Calculated properties

## tetragonal ScSbO$_{4}$ [I-4, tetragonal]
DFT-r2SCAN results
volume: 26.6 Å^3/atom

## trigonal MnFePt [P3m1, trigonal]
DFT-PBE results
remark: not the ground state
volume: 14.2 Å^3/atom

## wurtzite CdS [P63mc]
DFT-PBEsol results
volume: 24.7 Å^3/atom
experimental value: volume = 25.12 Å³/atom (diffraction)

## tetragonal Pb$_{2}$SSe [P4/nmm, tetragonal]
r2SCAN+rVV10 results
volume: 27.5 Å^3/atom

## WTi4C5 [R-3m], -1.5% biaxial strain in the (0001) plane
DFT-PBEsol results
volume: 9.8 Å^3/atom

## orthorhombic HfTaZr$_{2}$Si$_{4}$ [Pmmm, orthorhombic]
DFT-PBE results
volume: 17.5 Å^3/atom

## CdI2-type FeBr$_{2}$, ε_[11-20] = -1%, uniaxial
DFT (LDA) results
volume: 22.5 Å^3/atom
experimental value: unstrained FeBr2 (P-3m1): volume = 25.63 Å³/atom (293 K, diffraction)

## trigonal MgZn$_{2}$O$_{3}$ [P3m1, trigonal], (0001)-plane biaxial strain: -1.5%
rigid-ion Morse (force field) results
volume: 11.6 Å^3/atom